{"formula": "cubic CsCaH3", "sg": "Pm-3m", "case": "ε_biax = +1% in the (111) plane", "xc": "DFT-PBEsol", "direction-averaged hole mass m_h (harmonic mean) [m0]": 0.729}
{"formula": "HfSTe", "case": "sheet, +2% biaxial strain in its plane", "xc": "PET-MAD-S 1.6 (machine-learned potential)", "lowest zone-centre optic mode frequency (negative when imaginary) [cm^-1]": 93.69}
{"formula": "CoAg2", "sg": "P-3m1", "xc": "DFT-PBE", "remark": "not the ground state", "magnetic moment per atom [μB per atom]": 0.55}
{"formula": "tetragonal CuZn2ScSe4", "sg": "I-42m", "case": "-3% biaxial (001) strain at constant perpendicular cell length", "xc": "PET-OMAD-S (machine-learned potential)", "E_strain [meV atom⁻¹]": 17.91, "⟨σ_∥⟩ (tension positive) [GPa]": -4.461}
{"formula": "LiMgIn2", "sg": "F-43m", "case": "at 6 GPa", "xc": "DFT-PBEsol", "cell parameter a [Å]": 6.773, "ρ [g cm⁻³]": 5.577, "mean NN distance [Å]": 2.933, "minimum first-shell coordination distance d_min of Mg [Å]": 2.933, "maximum distance from Mg to its first-shell neighbors [Å]": 2.933, "ΔV/V [%]": -11.37}
{"formula": "orthorhombic FePtPdNi", "sg": "Pmmm", "case": "+2.4% biaxial (100) strain at constant perpendicular cell length", "xc": "DFT-PBEsol", "density of states N(E) averaged over approximately E_F ± 0.2 eV [states/eV per atom]": 0.881, "electron spin polarization in an energy window around E_F [%]": -57.92, "maximum atom-resolved spin moment [μ_B]": 3.187, "E_strain [meV atom⁻¹]": 20.87, "⟨σ_∥⟩ (tension positive) [GPa]": 10.21}
{"formula": "monoclinic HfNb2N3", "sg": "P2/m", "case": "at 10 GPa", "xc": "WC", "density of states N(E) averaged over approximately E_F ± 0.4 eV [states/eV per atom]": 0.387}
{"formula": "R8 Si", "sg": "R-3", "xc": "SCC-DFTB (tight binding)", "calculated direct band gap [eV]": 0.825, "measured": "Si (phase not stated): smallest direct gap 3.4 eV (4 K)"}
{"formula": "tetragonal FePt2Pd", "sg": "P4/mmm", "xc": "revTPSS", "density of states N(E) averaged over approximately E_F ± 0.2 eV [states/eV per atom]": 0.942, "Fermi velocity averaged over the Fermi surface [10⁵ m/s]": 3.396, "electron spin polarization in an energy window around E_F [%]": -33.05, "maximum atom-resolved spin moment [μ_B]": 3.278}
{"formula": "monoclinic TaWTi6C8", "sg": "P2/m", "case": "-1.5% strain applied along the [010] axis", "xc": "GFN1-xTB (tight binding)", "average volume per atom [A^3/atom]": 9.4}
{"formula": "tetragonal B2AsPO8", "sg": "I-4", "xc": "PBEsol+U", "calculated bandgap energy [eV]": 4.81}
{"formula": "tetragonal ordered KBr0.5Cl0.5", "sg": "P4/mmm", "xc": "DFT-PBEsol", "ρ [g cm⁻³]": 2.859, "mean NN distance [Å]": 3.317, "cell parameter a [Å]": 5.414, "cell parameter along the c axis [Å]": 3.835, "mean distance between the potassium site and the 8 closest atoms [Å]": 3.317}
{"formula": "CdZnS2", "sg": "P-4m2", "case": "+1% biaxial strain in the (110) plane", "xc": "DFT-PBE", "strain along the (110) plane normal [%]": -1.309}
{"formula": "α-Ta2C", "sg": "P-3m1", "case": "-2% biaxial strain in the (0001) plane", "xc": "LAK", "density of states N(E) averaged over approximately E_F ± 0.2 eV [states/eV per atom]": 0.205, "Fermi velocity averaged over the Fermi surface [10⁵ m/s]": 5.272}
{"formula": "rhombohedral HfZrCN", "sg": "R3m", "case": "ε_biax = +3% in the (0001) plane", "xc": "DFT-PBE", "calculated bandgap energy [eV]": 0.00}
{"formula": "Al6TeS2Se3", "case": "two-dimensional crystal", "xc": "DFT-r2SCAN", "calculated direct band gap [eV]": 2.367}
{"formula": "paraelectric hexagonal YMnO3", "xc": "rSCAN", "magnetic moment per atom [μB per atom]": 0.80, "measured": "YMnO3 (hexagonal, P63cm): saturation moment per atom 0.04 μB (in a saturating field, average per Mn over oxygen-deficient strained film on Al2O3 with coexisting ferromagnetic and antiferromagnetic regions, SQUID magnetometry)"}
{"formula": "monoclinic Nb3Si3C5", "sg": "Cm", "xc": "r2SCAN+rVV10", "calculated bandgap energy [eV]": 0.00}
{"formula": "hcp Ni", "sg": "P63/mmc", "case": "-1.6% uniaxial strain along [1-100]", "xc": "MACE-MPA-0 (machine-learned potential)", "E_strain [meV atom⁻¹]": 2.087, "uniaxial stress (tension positive) [GPa]": -3.823}
{"formula": "Ba3In2O6", "sg": "I4/mmm", "xc": "DFT-r2SCAN", "direction-averaged hole mass m_h (harmonic mean) [m0]": 0.910}
{"formula": "cubic NiSi2", "sg": "Fm-3m", "xc": "DFT-PBE", "average volume per atom [A^3/atom]": 13.5, "measured": "volume 13.17 Å³/atom (diffraction)"}
{"formula": "trigonal Pb3S2Se", "sg": "P-3m1", "xc": "optB88-vdW", "average volume per atom [A^3/atom]": 27.7}
{"formula": "AlB2N3", "sg": "Cmc21", "xc": "DFT-PBE", "average volume per atom [A^3/atom]": 7.3}
{"formula": "B2 TiNi", "sg": "Pm-3m", "case": "at 9 GPa", "xc": "DFT-r2SCAN", "remark": "without LO-TO splitting", "ω_max(Γ) [cm^-1]": 235}